Simulation summary

Formula & Space group & System & experiment & Method & Remark & Result \\
\hline
IrSr6Ba8 & R-3 & point defect K_Ba (12-fold site), 1/16 substitution & - & OFR2 & doubtful: it includes the strain energy of another functional's geometry & substitutional energy 0.23 eV \\
La2Ni3IrSn4 & C222 & Ga substituting for Sn (site 2 of 3), 1 in 12 & - & BEEF-vdW & - & N(E) within ~0.4 eV of E_F 0.669 states/eV per atom \\
Ga2PdPtZr2(11-20) slab & P-6m2 & 11.2 Å thick & - & LDA & - & calculated energy gap 0.00 eV \\
rutile-type SiO2 & - & point defect Se_Si, 1/8 substitution & undoped SiO2 (P42/mnm): optical gap 8.75 eV (single crystal, 290 K, optical absorption threshold) & r²SCAN & - & calculated widest gap in the density of states around E_F 3.351 eV; calculated energy gap between occupied and unoccupied states 3.351 eV \\
Mn2Ga3 & P4/m & - & - & r²SCAN & - & N(E) within ~0.4 eV of E_F 0.439 states/eV per atom; spin polarisation of the electronic states near the Fermi level -14.62 %; maximum local spin moment 3.333 μ_B \\
AuCs5As2 & R-3m & - & - & GGA-PBEsol & - & elastic constant C13 5.70 GPa; elastic constant C33 40.71 GPa; elastic constant C44 3.88 GPa; polycrystalline Poisson's ratio ν (Hill average) 0.326; longitudinal sound velocity v_l (polycrystalline) 2.175 km s⁻¹; aggregate shear-wave velocity V_S 1.106 km s⁻¹ \\
Hf4C2AsS & P-6m2 & - & - & r²SCAN & - & N(E) within ~0.4 eV of E_F 0.326 states/eV per atom \\
Pd2PtFe2Cr & C2/m & - & - & GGA-PBEsol & - & N(E) within ~0.4 eV of E_F 1.158 states/eV per atom; spin polarisation of the electronic states near the Fermi level 12.64 %; maximum local spin moment 2.863 μ_B \\